{"compound": "Zn4CdS3Te2", "space_group": "#160", "system": "(11-20) facet, 4.1 Å film", "method": "GGA-PBE", "calculated band gap [eV]": 2.5}
{"compound": "Li-Sc compound LiSc", "space_group": "#123", "system": "(110) facet, 12.5 Å film", "method": "GGA-PBEsol", "calculated band gap [eV]": 0.0}
{"compound": "Sn3CaSe3S", "space_group": "#221", "method": "GGA-PBEsol", "calculated band gap [eV]": 0.0}
{"compound": "6H-ZnS", "space_group": "#186", "system": "(10-10) facet, 7.5 Å film", "experiment": "bulk ZnS (6H, P63mc): band gap = 3.84 eV", "method": "GGA-PBEsol", "calculated band gap [eV]": 1.1}
{"compound": "Sn4S5Se3", "space_group": "#6", "system": "atomically thin sheet, 1 layer", "experiment": "bulk SnS1.25Se0.75 (alloy, P-3m1): optical gap = 1.71 eV (300 K, piezoreflectance)", "method": "LAK", "calculated band gap [eV]": 1.5}
{"compound": "monteponite (CdO)", "system": "(001) facet, 14.1 Å film", "experiment": "bulk CdO (Fm-3m): optical gap = 2.5 eV", "method": "GGA-PBEsol", "calculated band gap [eV]": 0.0}
{"compound": "yttrium tantalum selenide (YTaSe6)", "space_group": "#6", "system": "atomically thin sheet, 2 layers", "method": "PBE+D3(BJ)", "calculated band gap [eV]": 0.0}
{"compound": "Bi3SbS2Te4", "space_group": "#8", "system": "atomically thin sheet, 1 layer", "method": "PBE0@PBE", "calculated band gap [eV]": 2.0}
{"compound": "ZnBe3STeSe2", "space_group": "#8", "method": "HSE06@PBE", "calculated band gap [eV]": 2.5}
{"compound": "antifluorite K2Te", "system": "(111) facet, 14.3 Å film", "method": "HSE06@PBE", "calculated band gap [eV]": 2.8}
{"compound": "tin hafnium oxide (SnHfO3)", "space_group": "#148", "system": "atomically thin sheet, 1 layer", "method": "HSE06@PBE", "calculated band gap [eV]": 4.7}
{"compound": "strontium calcium bromide (SrCaBr4)", "space_group": "#166", "system": "(11-20) facet, 5.2 Å film", "method": "HSE06@PBE", "calculated band gap [eV]": 5.0}